Computed values

- TeMoO6 (space group P4mm, No. 99): DFT (PBEsol) elastic tensor component C44 63.78 GPa, Poisson's ratio from the Hill-averaged bulk and shear moduli 0.247, longitudinal sound speed in the polycrystalline material 8.207 km/s, vt (polycrystal) 4.756 km/s, Debye temperature from elastic constants 657.3 K
- calcium fluoride (space group Fm-3m, No. 225), +0.5% equibiaxial strain in (111): DFT (r2SCAN) (remark: without LO-TO splitting) highest Γ-point phonon frequency 325 1/cm; vs expt.: unstrained CaF2 (fluorite, Fm-3m): highest zone-centre phonon = 320 cm⁻¹ (Raman spectroscopy)
- Y2GeSiO7 (space group Cm), +2% uniaxial strain along [001]: WC theoretical lowest direct band-gap energy E_dir 4.470 eV
- Pd6GeSi2 (space group P-62m, No. 189): DFT (LDA) volume 13.9 Å^3/atom
- Hf2ZrTaSe8 (space group P2/m, No. 10), [010] axis strained uniaxially by +0.5%: r2SCAN+D3(BJ) theoretical bandgap energy 0.00 eV
- Na4PbO3 (space group Cc, No. 9): DFT (PBEsol) directional harmonic mean hole mass ⟨1/mh*⟩⁻¹ 3.199 mₑ
- 2H-Si0.5Ge0.5, +2.4% biaxial strain parallel to (10-10), zero out-of-plane strain: PET-OMat-S (machine-learned potential) strain energy per atom 13.45 meV per atom, avg. in-plane stress (+ = tension) 3.894 GPa
- Ni3Fe (space group R-3m, No. 166): DFT (LDA) net spin moment 1.06 μB/atom; vs expt.: Ni3Fe (Pm-3m): saturation moment per atom = 1.183 μB (magnetic induction)